DFT results

compound  space group  system  theory  remark  result  experiment
VWHf2C4  R-3m  -  r2SCAN  -  atomic volume 11.0 Å^3/atom  -
Cs2 S3 Si1  C2/m  +3% uniaxial strain along [100]  PBEsol+D3  -  calculated Eg (direct) 2.910 eV  -
Cr5 Se4  I4/m  -  r2SCAN  -  atomic volume 16.1 Å^3/atom  -
Pb2Hg2S3Te  Amm2  -  AM05  -  mh* (harmonic average over directions) 0.513 m₀  -
Ca2 S5 Te1 Zn4  P3  -  GLLB-SC  -  mh* (harmonic average over directions) 0.559 m₀  -
C15 ZrFe₂  -  -  AM05  -  net magnetization 0.99 μB per atom  saturation moment per atom 1.07 μB (C15, 4.2 K)
hexagonal Ti₃Sn  -  -  PBEsol  -  atomic volume 17.3 Å^3/atom  -
Cr3 Fe5  Cmmm  -  MEAM (force field)  without LO-TO splitting  highest phonon wavenumber at q = 0 (without LO–TO splitting) 234 1/cm  -
MoPO5  C2/c  at 6 GPa  PBEsol  -  atomic volume 11.3 Å^3/atom  MoPO5 (Cc) at ambient pressure: volume 12.23 Å³/atom (300 K, diffraction)
BaSrAl4S8  C222  +2% biaxial strain in the (100) plane  PET-MAD-S 1.6 (machine-learned potential)  -  strain energy 4.420 meV atom⁻¹; average of the two in-plane principal stresses (tension taken as positive) 1.381 GPa  -
Re1 S3 Se1 W1  -  2D sheet  r2SCAN  -  lattice parameter a 3.182 angstrom; b 5.626 angstrom; average nearest-neighbor distance 2.409 angstrom; vertical distance between the top and bottom atoms 3.263 angstrom; shortest Re–X distance (X in the first shell) 2.367 angstrom; first-shell Re bond distance (max.) 2.538 angstrom  -
Co1 In1 S2  R-3m  -  PBEsol+DMFT  -  maximum long-time d-shell magnetic moment in the paramagnetic phase 0.064 Bohr magnetons; largest instantaneous d-electron local moment 1.284 Bohr magnetons; ratio of the quasiparticle effective mass to the band mass 1.085  -
double perovskite Ba₂CdWO₆  -  at 6 GPa  SevenNet-l3i5 (machine-learned potential)  -  atomic volume 14.7 Å^3/atom  -
Ba1 Cu2 Si1  R3m  -  vdW-DF2  -  DOS near EF (about ±0.2 eV) 0.494 states/eV per atom; mean carrier speed at the Fermi energy 4.637 10⁵ m/s  -
Ca1 H6 Lu1 Na1  P-6  -0.8% biaxial strain in the (11-20) plane  r2SCAN  -  strain energy 0.711 meV atom⁻¹; average of the two in-plane principal stresses (tension taken as positive) -1.033 GPa  -
C4H10  P21/c  -  HSE06+D3  -  lattice parameter a 5.622 angstrom; b 5.116 angstrom; lattice constant c 7.800 angstrom; mass density 0.891 g/cm3; average nearest-neighbor distance 1.093 angstrom; lattice angle β of the conventional cell 105.1 degrees  a = 5.708, b = 5.174, c = 7.87 Å (65 K, neutron powder diffraction, on the paper's own axes)
simple hexagonal Sn  -  -  r2SCAN  -  atomic volume 27.5 Å^3/atom  Sn (I41/amd): volume 27.05 Å³/atom (diffraction)
PtMn  P4/mmm  +0.75% uniaxial strain along [100]  SevenNet-l3i5 (machine-learned potential)  -  atomic volume 15.2 Å^3/atom  unstrained PtMn (P4/mmm): volume 14.66 Å³/atom (diffraction)
Ge1 Hf1 Ta1  P4/nmm  at 2.5 GPa  LAK  -  DOS near EF (about ±0.2 eV) 0.319 states/eV per atom  -
Cd2MgSSe2  P-3m1  -  PBEsol  -  lattice parameter a 3.895 angstrom; lattice constant c 9.517 angstrom; mass density 5.832 g/cm3; average nearest-neighbor distance 2.728 angstrom  -
TaMo3S2Se4Te2  P3m1  -  GAM  doubtful: it includes the strain energy of another functional's geometry  enthalpy of formation -0.21 eV atom⁻¹  -
Cu1 Ga2 Rh4 Zn1  P4/mmm  P4/mmm order with 67% unlike pairs  vdW-DF-C09  -  calculated energy gap 0.00 eV  -
ScHf2Fe9  R-3m  +3% biaxial strain in the (0001) plane  PBEsol+DMFT  -  maximum long-time d-shell magnetic moment in the paramagnetic phase 1.315 Bohr magnetons; largest instantaneous d-electron local moment 2.138 Bohr magnetons; ratio of the quasiparticle effective mass to the band mass 2.507  -
Pb5GeSe3S3  P4/mmm  -  HSE06  -  enthalpy of formation -0.47 eV atom⁻¹  -
Ca1 Pb2 Te3  Immm  +1% uniaxial strain along [010]  HSE06  -  calculated energy gap 1.58 eV  -
Fe8 Mn1 Pt3  P2/m  -  r2SCAN  not the ground state; doubtful: it relaxed to a cell whose proportions differ from the given one's by over 8%  DOS near EF (about ±0.4 eV) 0.621 states/eV per atom; spin polarization near the Fermi level -58.27 %; G_Hill 50.11 GPa; polycrystalline Young's modulus (Hill) 137.3 GPa; maximum local spin moment 3.806 Bohr magnetons; Poisson's ratio (Voigt–Reuss–Hill average) 0.370  -
C₁₀H₆Te₂  P-1  -  HSE06+D3  -  effective mass of electrons 1.75 m₀  -
β-Cr2N  P-31m  -  optB86b-vdW  -  calculated energy gap 0.00 eV  band gap 0 eV (metallic, no gap)
Hf1 O5 Pb1 Si1  C2/c  +0.75% biaxial strain in the (100) plane  MACE-MPA-0 (machine-learned potential)  -  atomic volume 14.2 Å^3/atom  -
Br3 Pb1 Rb1  R-3c  -  r2SCAN  -  effective mass of electrons 0.43 m₀  -
AgCu  P4/mmm  -  PBEsol  -  reflectance at 589 nm 75.03 %; n at 589 nm 0.847; imaginary part of the refractive index at 589 nm 3.187; imaginary part of the refractive index at 193 nm 1.343  -
As2 Ga3 P1  I-4m2  -  PET-OMAD-S (machine-learned potential)  -  frequency of the lowest Γ-point optical mode (negative values denote imaginary frequencies) 66.42 1/cm  -